r2SCAN+rVV10 gives TiRuWN<sub>3</sub> in Pm a calculated band gap of 0.00 eV.

AM05 predicts that monoclinic Cu2GeS3 in Cc (+2% biaxial strain in the (001) plane) has a calculated band gap of 0.16 eV. Measurements on unstrained Cu2GeS3 (Cc) find a band gap of 1.59 eV (exciton photoluminescence).

GW (G0W0 from PBEsol) predicts that zinc-blende GaAs (P = 4 GPa) has a calculated band gap of 1.32 eV. When GaAs (zincblende, F-43m) at ambient pressure is measured, the band gap is 1.42 eV (300 K, spectroscopic ellipsometry).

PBEsol gives Ag2MnGeSe4 in I-42m (remark: not the ground state) a calculated band gap of 0.00 eV.

GFN1-xTB (tight binding) gives a free-standing 2D crystal of NbSe<sub>2</sub> (+2% uniaxial strain along the shortest lattice vector, other dimensions fixed) a calculated band gap of 0.00 eV.

HSE06 gives Pb<sub>2</sub>InPO<sub>6</sub> in Pmm2 a calculated band gap of 2.45 eV.

GW (G0W0 from PBE) predicts that ordered RuGe<sub>0.25</sub>Si<sub>0.75</sub> in R3 (uniaxially strained by -2.4% along [0001]) (remark: doubtful: the step to a band edge, which was taken from another method's bands, may not hold here) has a calculated band gap of 0.25 eV.

PBEsol gives MgCdZnO<sub>3</sub> in P-3m1 (ordered, space group P-3m1, 0% unlike pairs) a calculated band gap of 0.75 eV.

MS2 predicts that TaMo<sub>3</sub>S<sub>5</sub>Te<sub>3</sub> in Pm (uniaxially strained by +1.6% along [100]) has a calculated band gap of 0.00 eV.

PBEsol predicts that Na<sub>3</sub>SbS<sub>4</sub> in I-43m (uniaxially strained by -2% along [111]) has a calculated band gap of 1.84 eV.

PBEsol predicts that Hf<sub>3</sub>V<sub>2</sub>N<sub>5</sub> in R-3m ((0001) in-plane biaxial strain of +2%) has a calculated band gap of 0.00 eV.

PBE+D3(BJ) predicts that Al<sub>4</sub>SnO<sub>8</sub> in C2/m has a calculated band gap of 3.60 eV.

PBE gives ZrTi3Si4 in Pm (+1% biaxial strain in the (001) plane, other dimensions held) a calculated band gap of 0.00 eV.

PBE+D3(BJ) gives B2 LiAu (+1.5% shear deformation between [001] and [110]) a calculated band gap of 0.00 eV.

r2SCAN gives CdZnO2 in P3m1 (remark: doubtful: so small a gap may close between the k-points) a calculated band gap of 0.10 eV.

LDA (VWN) predicts that LaNi<sub>2</sub>Ge<sub>2</sub> in I4/mmm has a calculated band gap of 0.00 eV. In experiments on it, the band gap is 0 eV (a metal, no gap).

HSE06 gives BiSbTe<sub>3</sub> in R3m a calculated band gap of 0.32 eV.

HSEsol predicts that Na<sub>3</sub>CuI<sub>4</sub> in P-43m has a calculated band gap of 3.54 eV.

WC gives Sr<sub>2</sub>NbTiO<sub>6</sub> in P4/mmm (P = 2 GPa) a calculated band gap of 0.00 eV.

PBEsol gives Sr2ScNbO6 in Amm2 (+1.5% biaxial strain in the (010) plane) a calculated band gap of 1.75 eV.

optB88-vdW gives B2 TiRh a calculated band gap of 0.00 eV. Measurements on TiRh (phase not stated) find a band gap of 0 eV (a metal, no gap).

PBEsol0 predicts that Cu2GaInO4 in P-3m1 has a calculated band gap of 2.52 eV.

PBE0 predicts that GeTiO4 in P312 (on the lattice of GeSiO4) has a calculated band gap of 6.66 eV.

PBE0@PBE gives ordered In<sub>0.5</sub>Ga<sub>0.5</sub>Te in P-6m2 a calculated band gap of 1.21 eV.

LDA gives LiPdGa<sub>2</sub> in Fm-3m (P = 5 GPa) a calculated band gap of 0.00 eV.

HSE06@PBE gives cubic PbZrO<sub>3</sub> a calculated band gap of 3.48 eV.

WC gives NaCuSe in P4/nmm (uniaxially strained by +2% along [110]) a calculated band gap of 0.00 eV.

GW (G0W0 from PBE) gives ScF<sub>3</sub> in Pm-3m a calculated band gap of 10.97 eV.

PBEsol gives Mn<sub>2</sub>PtGa in Pmmm a calculated band gap of 0.00 eV.

HSE06 gives SrCl<sub>2</sub> in Pnnm a calculated band gap of 6.76 eV. In the lab, SrCl2 (Fm-3m) shows a band gap of 7.5 eV.

PBEsol predicts that NiAl in P4/mmm (at the lattice parameters of TiAl) has a calculated band gap of 0.00 eV. As measured, unstrained NiAl (CsCl structure, Pm-3m) has a band gap of 0 eV (metallic, no gap).

HSE06@PBE gives BaSnHf<sub>2</sub>O<sub>6</sub> in P4/mmm a calculated band gap of 3.91 eV.